Computed values

orthorhombic BAlAsSb [Pmm2] was studied in PBEsol, where its density equals 4.723 g/cm³, its mean distance to the nearest neighbour equals 2.286 Å, its lattice constant a equals 3.782 Å, its lattice constant b equals 3.846 Å, its lattice constant c equals 5.668 Å and its mean distance from the B site to its 4 nearest neighbours equals 2.254 Å.
KNaMg2As2 [P4mm] (+3% biaxial strain in the (100) plane) was studied in PET-OMAD-S (machine-learned potential), where its volume equals 26.0 Å³ per atom.
trigonal ordered Cd0.25Zn0.75Te [P3m1] was studied in LDA, where its calculated band gap equals 0.52 eV.
Within LDA, trigonal ordered W0.5Mo0.5Te2 [P-3m1] (-2% uniaxial deformation along [0001]) is found to have a calculated smallest direct gap of 0.879 eV.
Within PET-OMAD-S+D3(BJ) (machine-learned potential), trigonal ordered GaSe0.25S0.75 [P3m1] (+1.2% biaxial strain parallel to (0001)) is found to have a volume of 21.3 Å³ per atom.
rhombohedral ordered In0.5Al1.5O3 [R3] was studied in MACE-MPA-0 (machine-learned potential), where its shear modulus (Hill average) equals 109.0 GPa, its Young's modulus (Hill average) equals 277.2 GPa, its elastic constant C11 equals 382.7 GPa, its elastic constant C12 equals 153.5 GPa, its elastic constant C13 equals 105.3 GPa and its elastic constant C33 equals 338.7 GPa.
HfTiC2 [P4/mmm] was studied in PBEsol, where its density of states within about 0.2 eV of the Fermi level equals 0.148 states/eV per atom, its shear modulus (Hill average) equals 186.4 GPa, its Young's modulus (Hill average) equals 449.6 GPa, its elastic constant C11 equals 495.0 GPa, its elastic constant C12 equals 159.2 GPa and its elastic constant C13 equals 108.2 GPa.
monoclinic WNbMo2 [P2/m] was studied in SevenNet-l3i5 (machine-learned potential) (remark: without LO-TO splitting), where its highest zone-center phonon equals 219 cm⁻¹.
Within PBEsol, MgCu2-type Au2Na (with the lattice vectors of Au2Pb) is found to have a density of states within about 0.2 eV of the Fermi level of 0.248 states/eV per atom.
rhombohedral ordered AuBr0.5I0.5 [R3m] was studied in PBE, where its volume equals 32.8 Å³ per atom.
Within LDA, hexagonal K3Cl2I [P-6m2] is found to have a static dielectric constant of 5.1.
tetragonal Ru2Co2Cu3Al7 [P4mm] (6 GPa) was studied in PBE, where its volume equals 12.5 Å³ per atom.
Within PET-MAD-S 1.6 (machine-learned potential), orthorhombic Ag2O3 [Fdd2] is found to have a volume of 12.4 Å³ per atom. Experimentally, Ag2O3 (Fdd2) has a volume of 12.36 Å³/atom (diffraction).
orthorhombic Pb2NbTiO6 [Pmm2] was studied in MACE-MPA-0 (machine-learned potential), where its shear modulus (Hill average) equals 38.24 GPa, its Young's modulus (Hill average) equals 98.23 GPa, its Poisson's ratio (Hill average) equals 0.284, its longitudinal speed of sound in a polycrystal equals 4.008 km/s, its transverse speed of sound in a polycrystal equals 2.200 km/s and its elastic Debye temperature equals 305.2 K.
Within GFN1-xTB (tight binding), orthorhombic ordered InP0.5As0.5 [Pmn21] is found to have a volume of 27.2 Å³ per atom.
B1 InN (under biaxial strain of +2.4% in the (001) plane, other dimensions fixed) was studied in MACE-MPA-0 (machine-learned potential) (remark: without LO-TO splitting), where its highest zone-center phonon equals 217 cm⁻¹. Experimentally, InN (F-43m) has a highest zone-centre phonon of 457 cm⁻¹ (film, Raman scattering).
Within PBE+U, monoclinic TlVF4 [C2/c] is found to have a lattice constant a of 13.78 Å, a lattice constant b of 5.347 Å, a lattice constant c of 5.596 Å and a β of the conventional cell of 106.4 °.
monoclinic CrNiAs2Se6 [C2] (2 GPa) was studied in PBE, where its density of states within about 0.2 eV of the Fermi level equals 0.283 states/eV per atom, its spin polarisation near the Fermi level equals -5.20 % and its largest spin moment on one atom equals 2.409 μB.
B2 PtAl [Pm-3m] was studied in TPSS, where its density of states within about 0.2 eV of the Fermi level equals 0.334 states/eV per atom, its mean Fermi velocity equals 9.474 10⁵ m/s and its energy relative to the P213 structure equals 100.6 meV/atom.
tetragonal Sc2AgCuCl8 [P-4] (+1.5% biaxial strain parallel to (110)) was studied in PBEsol (remark: doubtful), where its hole mass (harmonic mean over directions) equals 5.715 m_e.
Within PBEsol, hexagonal ordered W0.5Mo0.5N [P63/mmc] is found to have a lowest optical phonon at the zone centre (negative if imaginary) of 79.99 cm⁻¹.
Within PBEsol, rhombohedral PbSi6C5Ge2 [R3m] is found to have a calculated band gap of 0.00 eV.
Within PBEsol, rhombohedral CaFe2HfO6 [R32] (1.5 GPa) is found to have a change in volume of -0.894 %.
gupeiite (Fe3Si) was studied in PBEsol, where its formation energy equals -0.39 eV per atom. As measured, it has a formation enthalpy of -0.243 eV/atom (298 K).